Zn2GeSiN4 [P21] by WC → computed lowest direct band-gap energy E_dir 2.436 eV
calcite CaCO3 [R-3c], +1.5% shear strain between [1-100] and [0001] by r²SCAN → computed lowest direct band-gap energy E_dir 5.801 eV
CdZnSSe [P3m1], (0001) biaxial strain, ε = +2% by HSE06@PBE → computed lowest direct band-gap energy E_dir 1.967 eV [experimental value: Cd0.5Zn0.5S0.5Se0.5 (wurtzite, P63mc): band gap = 2.43 eV (film, 300 K, optical transmission)]
LiBaF3 [Pm-3m] by GW (G₀W₀@PBE) → computed lowest direct band-gap energy E_dir 9.836 eV [experimental value: optical gap = 10.08 eV (single crystal, VUV absorption edge)]